First-principles data

wz-Al<sub>0.67</sub>Sc<sub>0.33</sub>N:Zn,Hf with 2.08% Zn and 2.08% Hf as percentages of all cation sites, fully relaxed Al<sub>30</sub>Sc<sub>16</sub>HfZnN<sub>48</sub> supercell, one special quasi-random structure by HSE06 hybrid DFT (remark: not checked against measurements) -> lattice parameter a 3.279 Å, c-axis lattice constant 4.997 Å
Ni-substituted polar orthorhombic HfO<sub>2</sub> with Ni on 6.25% of cation sites and 3.12% of the O sites vacant to compensate it, fully relaxed Hf<sub>30</sub>Ni<sub>2</sub>O<sub>62</sub> supercell, one special quasi-random structure by r2SCAN meta-GGA (remark: not checked against measurements) -> lattice parameter a 5.225 Å, b-axis lattice constant 5.030 Å, c-axis lattice constant 5.072 Å
wurtzite ZnO alloyed with Be at 25% of the cation sites, (0001) film, biaxial strain ε = +3%, one quasi-random cation arrangement in a Zn<sub>36</sub>Be<sub>12</sub>O<sub>48</sub> cell by DFT (PBEsol) (remark: not checked against measurements) -> lattice parameter a 3.185 Å, c-axis lattice constant 4.853 Å
rock salt-type Al<sub>0.83</sub>Sc<sub>0.17</sub>N:Y (16.7% of cations), fully relaxed Al<sub>32</sub>Sc<sub>8</sub>Y<sub>8</sub>N<sub>48</sub> supercell, one special quasi-random structure by DFT-LDA (remark: not checked against measurements) -> lattice parameter a 4.268 Å
wurtzite Ga<sub>0.75</sub>Sc<sub>0.25</sub>N alloyed with In at 2.08% of the cation sites, fully relaxed Ga<sub>35</sub>Sc<sub>12</sub>InN<sub>48</sub> supercell, one special quasi-random structure by HSE06 hybrid DFT (remark: not checked against measurements) -> lattice parameter a 3.279 Å, c-axis lattice constant 5.215 Å
wurtzite Al<sub>0.75</sub>Sc<sub>0.25</sub>N alloyed with Gd at 12.5% of the cation sites, fully relaxed Al<sub>30</sub>Sc<sub>12</sub>Gd<sub>6</sub>N<sub>48</sub> supercell, one special quasi-random structure by r2SCAN+rVV10 (remark: not checked against measurements) -> lattice parameter a 3.323 Å, c-axis lattice constant 5.058 Å
hexagonal Ti<sub>2</sub>P in P-62m by r2SCAN meta-GGA -> lattice parameter a 6.603 Å, c lattice constant 3.502 Å [measured: a = 6.715, c = 3.462 Å (Fe2P type)]
the 180° domain wall on (010) in polar orthorhombic (Pca21) Zr0.806Ti0.194O2, with the tetragonal pattern kept and the polar layers in register, one random arrangement of 216 sites by r2SCAN+rVV10 -> a-axis lattice parameter (single domain) 5.277 Å, lattice constant b (of a single domain) 4.997 Å, c (single domain) 5.039 Å
perovskite LaAlO3, (001) film at 0% biaxial strain, space group P-1, pseudocubic axes a ≤ b by DFT-LDA (remark: not checked against measurements; its symmetry isn't settled) -> lattice parameter a 3.748 Å, b-axis length 3.748 Å, c lattice parameter 3.752 Å, volume per f.u. 52.71 Å^3, average bond angle at anions shared by neighboring octahedra 169.5 degrees, maximum lattice angle deviation from 90° 0.2 degrees
tetragonal Sr<sub>2</sub>Cu<sub>6</sub>P<sub>5</sub> in I4/mmm by r2SCAN meta-GGA -> lattice parameter a 4.091 Å, c lattice constant 24.545 Å [measured: a = 4.116, c = 24.649 Å (293 K, diffraction)]
trigonal V<sub>2</sub>N (divanadium nitride) in P-31m by r2SCAN meta-GGA -> lattice parameter a 4.876 Å, c lattice constant 4.515 Å [measured: a = 2.837, c = 4.542 Å (hexagonal, V-rich limit)]
wurtzite-type Al<sub>0.67</sub>Sc<sub>0.33</sub>N containing 2.08 at.% substitutional arsenic on an anion basis, fully relaxed Al<sub>32</sub>Sc<sub>16</sub>N<sub>47</sub>As supercell, one special quasi-random structure by DFT-LDA (remark: not checked against measurements) -> lattice parameter a 3.263 Å, c-axis lattice constant 4.939 Å
random diamond-cubic Si0.667Ge0.333 alloy by r2SCAN meta-GGA -> lattice parameter a 5.514 Å, mean Ge-Ge bond distance 2.441 Å, mean Ge-Si bond length 2.400 Å, mean Si-Si bond distance 2.363 Å
polar orthorhombic (Pca21) ZrO2 with Ca on 3.12% of the cation sites and compensating vacancies on 1.56% of the O sites, (111) film at -1% biaxial strain, one quasi-random Zr31CaO63 cell by DFT-LDA (remark: not checked against measurements) -> lattice parameter a 5.192 Å, b-axis lattice constant 5.006 Å, c-axis lattice constant 5.035 Å
rutile cell of 8 TiO<sub>2</sub> formula units in which tin replaces 1 of the titanium atoms, (110) film coherently strained to RuO<sub>2</sub>, space group C2/m, ideal rutile axes with a ≤ b by DFT-LDA (remark: not checked against measurements) -> lattice parameter a 4.479 Å, b-axis length 4.479 Å, c lattice parameter 3.077 Å, volume per f.u. 30.86 Å^3, maximum lattice angle deviation from 90° 1.2 degrees
w-Zn<sub>0.67</sub>Mg<sub>0.33</sub>O with Li at 4.17% of the metal sites and charge-balancing vacancies at 2.08% of the O sites, fully relaxed Zn<sub>30</sub>Mg<sub>16</sub>Li<sub>2</sub>O<sub>47</sub> supercell, one special quasi-random structure by HSE06 hybrid DFT (remark: not checked against measurements) -> lattice parameter a 3.263 Å, c-axis lattice constant 5.174 Å
rock salt GaN with Mg on 33.3% of the cation sites and Ta on 16.7% of the cation sites, stress-free, one quasi-random Ga24Mg16Ta8N48 cell by DFT-LDA (remark: not checked against measurements) -> lattice parameter a 4.266 Å
polar orthorhombic (Pca21) Hf0.5Zr0.5O2 with Al on 6.25% of the cation sites, compensating vacancies on 1.56% of the O sites and uncompensated vacancies on 1.56% of the O sites, stress-free, one quasi-random Hf15Zr15Al2O62 cell by DFT (PBEsol) (remark: not checked against measurements) -> lattice parameter a 5.221 Å, b-axis lattice constant 5.008 Å, c-axis lattice constant 5.032 Å
La-substituted Al<sub>0.67</sub>Sc<sub>0.33</sub>N in the layered hexagonal phase, kept flat, with La at 16.7% cation-site occupancy, in-plane cell vectors of the wurtzite phase's (0001) plane scaled by +2% biaxial strain, one special quasi-random Al<sub>24</sub>Sc<sub>16</sub>La<sub>8</sub>N<sub>48</sub> cell by r2SCAN meta-GGA (remark: not checked against measurements) -> lattice parameter a 3.491 Å, c-axis lattice constant 4.749 Å
(Ca, Ta) co-doped layered hexagonal GaN with 4.17% Ca and 2.08% Ta on the cation sites, layers held flat, fully relaxed Ga<sub>45</sub>Ca<sub>2</sub>TaN<sub>48</sub> supercell, one special quasi-random structure by DFT-LDA (remark: not checked against measurements) -> lattice parameter a 3.315 Å, c-axis lattice constant 4.645 Å
wz-AlN with Hf and compensating vacancies on 6.25% and 2.08% of the cation lattice sites, respectively, fully relaxed Al<sub>44</sub>Hf<sub>3</sub>N<sub>48</sub> supercell, one special quasi-random structure by DFT (PBEsol) (remark: not checked against measurements) -> lattice parameter a 3.147 Å, c-axis lattice constant 5.002 Å
Mg-substituted ZnO in the zinc blende structure, with a Mg cation site fraction of 4.17%, fully relaxed Zn<sub>46</sub>Mg<sub>2</sub>O<sub>48</sub> supercell, one special quasi-random structure by DFT-LDA (remark: not checked against measurements) -> lattice parameter a 4.492 Å
Ga-substituted Al<sub>0.75</sub>Sc<sub>0.25</sub>N in the layered hexagonal phase, kept flat, with Ga at 25% cation-site occupancy, fully relaxed Al<sub>24</sub>Sc<sub>12</sub>Ga<sub>12</sub>N<sub>48</sub> supercell, one special quasi-random structure by DFT (PBEsol) -> lattice parameter a 3.408 Å, c-axis lattice constant 4.344 Å
Y3Zn11 in Immm, axes a < b < c by r2SCAN meta-GGA -> lattice parameter a 4.322 Å, cell length b 8.825 Å, c lattice constant 12.797 Å
Sc-substituted GaN in the layered hexagonal phase, kept flat, with Sc at 50% cation-site occupancy, in-plane cell vectors of the wurtzite phase's (0001) plane scaled by 0% biaxial strain, one special quasi-random Ga<sub>24</sub>Sc<sub>24</sub>N<sub>48</sub> cell by DFT-LDA (remark: not checked against measurements) -> lattice parameter a 3.358 Å, c-axis lattice constant 4.618 Å
(010)-oriented 180° domain boundary in polar orthorhombic Hf<sub>0.750</sub>Ce<sub>0.250</sub>O<sub>2</sub>, space group Pca2_1, opposite tetragonal pattern on the two sides, polar layers in registry, local Pbca structure, one random alloy configuration, 168-site supercell by r2SCAN+rVV10 -> a-axis lattice parameter (single domain) 5.308 Å, lattice constant b (of a single domain) 5.129 Å, c (single domain) 5.170 Å
perovskite modification of LaLuO<sub>3</sub>, P21/m phase, (001) film, biaxial strain of +2%, a ≤ b in pseudocubic notation by r2SCAN+rVV10 (remark: not checked against measurements) -> lattice parameter a 4.233 Å, b-axis length 4.233 Å, c lattice parameter 4.088 Å, volume per f.u. 73.22 Å^3, average bond angle at anions shared by neighboring octahedra 142.8 degrees, maximum lattice angle deviation from 90° 1.8 degrees
anatase-type TiO<sub>2</sub> containing 2 oxygen vacancies and 4 Ti-site Al for every 8 formula units, energetically preferred among sampled configurations, mechanically free, P1 structure, axes a ≤ b of the anatase parent cell by DFT-LDA (remark: not checked against measurements; the anatase cell is probably only metastable; the anatase cell is partly reconstructed) -> lattice parameter a 3.361 Å, b-axis length 3.656 Å, c lattice parameter 10.211 Å, volume per f.u. 29.96 Å^3, maximum lattice angle deviation from 90° 17.1 degrees
rocksalt Al<sub>0.67</sub>Sc<sub>0.33</sub>N co-doped with 8.33% Be on the cation sublattice and 8.33% O on the anion sublattice, fully relaxed Al<sub>28</sub>Sc<sub>16</sub>Be<sub>4</sub>N<sub>44</sub>O<sub>4</sub> supercell, one special quasi-random structure by r2SCAN meta-GGA (remark: not checked against measurements) -> lattice parameter a 4.218 Å
wz-AlN:Mg,Zr with 8.33% Mg and 8.33% Zr as percentages of all cation sites, (0001) film, biaxial strain ε = +3%, one quasi-random cation arrangement in an Al<sub>40</sub>Mg<sub>4</sub>Zr<sub>4</sub>N<sub>48</sub> cell by r2SCAN meta-GGA (remark: not checked against measurements) -> lattice parameter a 3.273 Å, c-axis lattice constant 4.887 Å
wurtzite AlN alloyed with B at 4.17% of the cation sites, (0001) film, biaxial strain ε = -1%, one quasi-random cation arrangement in an Al<sub>46</sub>B<sub>2</sub>N<sub>48</sub> cell by DFT (PBEsol) (remark: not checked against measurements) -> lattice parameter a 3.060 Å, c-axis lattice constant 4.978 Å
polar orthorhombic (Pca21) HfO<sub>2</sub> with Ti on 6.25% of the cation sites, (001) film, biaxial strain ε = -3%, one quasi-random cation arrangement in a Hf<sub>30</sub>Ti<sub>2</sub>O<sub>64</sub> cell by DFT (PBEsol) (remark: not checked against measurements) -> lattice parameter a 5.062 Å, b-axis lattice constant 4.849 Å, c-axis lattice constant 5.132 Å